First-principles data

GeSi₃O₈ in P3, under biaxial strain of +2.4% in the (0001) plane / DFT (PBEsol) / E_strain: 2.738 meV/atom / avg. in-plane stress (+ = tension): 1.371 GPa
Pd₂Ni₂GeSi₃ in Pm, under biaxial strain of +0.75% in the (010) plane / DFT (PBEsol) / cell volume per atom: 13.6 Å³ per atom
CdS in P6₃mc / PET-OMat-S (machine-learned potential) / E_form: -0.65 eV per atom [expt.: CdS (ZnS type): formation enthalpy = -162 kJ/mol]
LiI in Fm-3m / MACE-MPA-0+D3(BJ) (machine-learned potential) / cell volume per atom: 25.5 Å³ per atom [expt.: volume = 27.00 Å³/atom (diffraction)]
Sn4C3Ge in P3m1 / DFT-LDA (remark: doubtful: it includes the strain energy of another functional's geometry) / E_form: 0.79 eV per atom
ZrNi2 in Fd-3m / DFT (PBEsol) (remark: without LO-TO splitting) / highest-frequency Γ mode without LO–TO splitting: 353 cm⁻¹
CrO₃ in Ama2, under biaxial strain of -3.6% in the (001) plane / PBE+D3(BJ) / d_max from O to its first coordination shell: 1.746 Å / relative change in the (001) interplanar spacing: 2.819 %
Mg₂Zn₄SSe₅ in P3m1, under biaxial strain of -0.8% in the (0001) plane / MACE-MPA-0+D3(BJ) (machine-learned potential) / E_strain: 1.062 meV/atom / avg. in-plane stress (+ = tension): -0.922 GPa